Task: estimate the DFT (r2SCAN) result for Ti3VC4 in Cmmm.
Answer: modulus of rigidity (G) 207 GPa and Young's modulus (Y) 498 GPa

Task: estimate the hybrid DFT (HSE06) result for TlScW2O8 in P2/c.
Answer: theoretical minimum direct band gap 3.70 eV and theoretical band-gap energy (incl. SOC) 3.66 eV

Task: estimate the r²SCAN+rVV10 result for SmAgTe2 in P3m1.
Answer: mean atomic volume 32 Å³ per atom

Task: estimate the DFT (r2SCAN) result for Nb6HgAl in P4/nmm.
Answer: mass per unit volume 8.87 g/cm^3, energy relative to the most stable decomposition products 48 meV per atom, cohesion energy 5.41 eV per atom and density of states at the Fermi energy 0.72 per eV per atom

Q: What does DFT (r2SCAN) give for Y7In3O2 in I4/mmm?
A: The bulk modulus B0 is 74 GPa.

Task: estimate the the study of a defect (r²SCAN, against HSE06's band edges) result for an O monovacancy in dimagnesium titanate in P2/c.
Answer: O vacancy formation energy under O-poor conditions with the Fermi level at mid-gap -0.74 eV

Task: estimate the r²SCAN+rVV10 result for La2Ga2I in P63/mmc.
Answer: Wulff-averaged surface energy 0.83 J m-2, relative area of the most exposed facet family in the Wulff construction 43 %, equilibrium crystal shape (ECS) flatness 1.52, Wulff shape elongation 1, Wulff shape sphericity Ψ 0.93 and energy of formation of a 5 nm nanocrystal -0.903 eV per atom

Task: estimate the DFT (r2SCAN) result for AlHf4N3 in P63/mmc.
Answer: mass per unit volume 11.94 g/cm^3, cohesion energy 6.97 eV per atom and density of states at the Fermi energy 0.231 per eV per atom

Q: What does DD-RSH-CAM give for phosphoryl nitride in I212121?
A: The theoretical Eg^dir − Eg (DD-RSH-CAM) is 0.56 eV.

Task: estimate the DFT (r2SCAN) result for CsMo4N5 in P4/mmm.
Answer: net magnetization 0.0 μ_B/atom

Q: What does DFT (r2SCAN) give for Ag4GaTa3O12 in R-3?
A: The mean atomic volume is 12 Å³ per atom.

Q: What does HSE06+D3 give for Pr2SeS2 in Pnma?
A: The mass per unit volume is 5.86 g/cm^3 and the energy relative to the most stable decomposition products is -11 meV per atom.

Q: What does DFT (r2SCAN) give for KCa2Ta3O10 in P-1?
A: The modulus of rigidity (G) is 52 GPa and the Young's modulus (Y) is 130 GPa.

Task: estimate the DFT (r2SCAN) result for CoSn4 in Ccce.
Answer: mean atomic volume 22 Å³ per atom

Task: estimate the r²SCAN+rVV10 result for RbScTeSe in R3m.
Answer: net magnetization 0.0 μ_B/atom

Q: What does r²SCAN+rVV10 give for La2SiO4(SO4) in I-4?
A: The mean atomic volume is 12 Å³ per atom.

Task: estimate the DFT (r2SCAN) result for tin(IV) dichloride difluoride in I41/a.
Answer: mean atomic volume 25 Å³ per atom

Task: estimate the r²SCAN+rVV10 result for a (0001) slab of CsTbS2 in P63/mmc (remark: 4f levels left out).
Answer: VBM depth below vacuum 2.0 eV

Task: estimate the DFT (r2SCAN) result for CsTlGa2S4 in C2/c.
Answer: ΔHf -1.0 eV per atom

Q: What does DFT (r2SCAN) give for RHO-type zeolite silicon dioxide in Im-3m?
A: The bulk modulus B0 is 62 GPa.
As measured, SiO2 (amorphous, fused silica) has a bulk modulus of 37 GPa (298 K, adiabatic).

Q: What does DFT (r2SCAN) give for Ca4Ni3O10 in Pbca?
A: The modulus of rigidity (G) is 78 GPa and the Young's modulus (Y) is 203 GPa.

Task: estimate the DFT (r2SCAN) result for a (111) slab of YCu2ScS4 in P2/m.
Answer: surface energy σ 0.5 J m-2

Q: What does DFT (r2SCAN) give for a neutral Dy monovacancy in DyRuGeSi in P21/m (remark: 4f moments left out)?
A: The M_tot(with vacancy) − M_tot(pristine) is 0.00 μB.

Task: estimate the r²SCAN+rVV10 result for a (0001) slab of beryllium carbonate in R-3.
Answer: VBM depth below vacuum 7.9 eV

Q: What does DFT (r2SCAN) give for V6IrSn in Pm-3?
A: The mean atomic volume is 14 Å³ per atom.

Task: estimate the DFT (r2SCAN) result for Ta4Co8Ga3Al in P4/mmm.
Answer: √⟨v_F²⟩ 5.09 10⁵ m/s, unscreened plasma frequency along a 3.15 eV, b-axis plasma energy ħω_p 3.15 eV and c-axis plasma frequency 3.09 eV

Q: What does DFT (r2SCAN) give for Na2SnS3 in C2/m?
A: The mass per unit volume is 3.42 g/cm^3 and the cohesion energy is 3.40 eV per atom.
When Na2SnS3 (α (low-temperature), monoclinic, C2/c) is measured, the density is 3.43 g/cm³ (calculated from X-ray cell).

Q: What does r²SCAN+rVV10 give for K8FeSb7S16 in P-1?
A: The theoretical bandgap is 1.1 eV.

Q: What does r²SCAN+rVV10 give for the (0001) surface of TlHoTe2 in R-3m (against: TiO2) (remark: 4f levels left out)?
A: The E_vac − E_VBM (semilocal DFT) is 3.30 eV and the electron affinity Eea calculated with a semilocal XC functional is 2.56 eV.

Q: What does DFT (PBEsol) give for LiPt2Be in Fm-3m?
A: The net magnetization is 0.0 μ_B/atom.

Q: What does HSE06, as a correction to r²SCAN+rVV10 give for a (110) slab of BiMgSbO6 in P42nm?
A: The ionization energy (HSE06) is 9.09 eV and the electron affinity χ calculated with HSE06 is 7.23 eV.

Task: estimate the DFT (r2SCAN) result for spinel zinc gallium oxide.
Answer: optical dielectric constant calculated with r2SCAN 3.84
Experiment gives it an electronic permittivity of 3.78 (single crystal, infrared ellipsometry).